Lattice constant c: calculated and measured

SrSn2As2 (R-3m). Measurements give 26.728 Å (quoted from the structure determination of Asbrand et al.). Calculations give 26.39 Å with DFT-PBEsol and 26.97 Å with DFT-r2SCAN.

L11 AgSbTe2. In the lab it is 21.073 Å (neutron powder diffraction). Calculations give 20.88 Å with DFT-PBE, 20.39 Å with DFT-PBEsol and 20.87 Å with DFT-r2SCAN.

InBi (P4/nmm). Measurements give 4.779 Å (PbO type, neutron powder diffraction). Calculations give 5.086 Å with DFT-PBE, 4.881 Å with DFT-PBEsol, 5.211 Å with r²SCAN+D3(BJ), 5.31 Å with DFT-r2SCAN and 4.888 Å with PBE+D3(BJ).

ZnMnF6 (R-3). Measurements give 13.29 Å (LiSbF6 type). Calculations give 13.27 Å with DFT-r2SCAN.

KO3Br (R3m). Experiment gives 8.162 Å (295 K, powder X-ray diffraction), 8.16 Å (G0_7 type), 8.142 Å (KBrO3 type) and 8.156 Å. Calculations give 8.204 Å with DFT-r2SCAN, 8.209 Å with DFT-PBEsol and 8.788 Å with DFT-PBE.

NdRh2Ge2 (I4/mmm). Measurements give 10.408 Å (CeAl2Ga2 type) and 10.363 Å (diffraction). Calculations give 10.49 Å with DFT-PBEsol.

AgSCO3F3 (R-3). Experiment gives 32.66 Å (100 K, diffraction). Calculations give 32.55 Å with r²SCAN+D3(BJ).

TaS2 (R-3m). Experiment gives 35.94 Å (delta) and 35.85 Å (6R). Calculations give 36.19 Å with rVV10, 35.2 Å with PBE+D3(BJ), 35.91 Å with r²SCAN+D3(BJ) and 36.09 Å with r²SCAN+rVV10.